DFT-HSE06 run on AlWO4 in P-1 finished: calculated Eg^dir = 1.98 eV, theoretical density = 7.78 g/cm³, E_compound − E_competing phases = 52 meV/atom [experiment: AlWO4 (C2/m): density 7.69 g/cm³ (single crystal)]
r2SCAN+D4 run on Br1 H1 S1 in P2₁, monoclinic finished: theoretical density = 3.04 g/cm³, E_compound − E_competing phases = 122 meV/atom
r2SCAN+rVV10 run on As1 Li1 Te2 Ti2 in R-3m, rhombohedral finished: magnetization M = 0.00 μB per atom
PBEsol+DMFT at 600 K, paramagnetic run on Mn2 O4 Si1 in Imma, orthorhombic, double counting: following, kelvin: 600 finished: DMFT band gap in the paramagnetic phase = 4.2 eV, maximum persistent local magnetic moment along one axis in the paramagnetic state (DMFT) = 4.9 μB, max. local √⟨m_z²⟩ (DMFT) = 4.88 μB
vdW-DF-cx run on K1 N1 Sn1 in P6₃mc, hexagonal finished: average volume per atom = 20.3 Å³ per atom
r2SCAN+rVV10 with independent particles and HSE06's gap run on Ag2 B1 K1 S3 in P2/c, monoclinic, gap: HSE06, wavelength: 589, thickness: 500 finished: high-frequency dielectric constant ε∞ in the independent-particle approximation = 5.35
AFQMC on cohesion (against r2SCAN+rVV10) run on RbClF2 in I4/mcm finished: auxiliary-field quantum Monte Carlo correction to the cohesive energy = -0.12 eV atom⁻¹
DFT-PBEsol run on Ge1 Mg1 O6 Te1 in P312, trigonal finished: calculated Eg^dir = 2.77 eV
the learned potential PET-OMATPES, at its own relaxed structure and not DFT's run on Ge1 Se1 V1 in Immm, orthorhombic finished: MLIP-relaxed volume = 16.50 Å³ per atom, E_f (MLIP energies, MLIP-relaxed geometries) = -0.398 eV atom⁻¹, energy relative to competing phases from a machine-learning potential at its own optimized geometries = 222 meV/atom
DFT-PBE run on Br1 Zr1 in R-3m, rhombohedral finished: theoretical density = 5.02 g/cm³, E_compound − E_competing phases = -29 meV/atom, cohesive energy = 4.80 eV atom⁻¹, D(EF) = 0.19 per eV per atom
DFT-r2SCAN run on NiWO4 in P2/c finished: calculated Eg^dir = 2.29 eV [experiment: NiWO4 (P2/c): smallest direct gap 3.0 eV (nanostructure, UV-Vis-NIR absorbance)]
DFT-PBE run on Co1 Ge1 Mn1 in Pnma, orthorhombic finished: theoretical density = 7.96 g/cm³, E_compound − E_competing phases = 21 meV/atom, cohesive energy = 4.39 eV atom⁻¹, D(EF) = 0.47 per eV per atom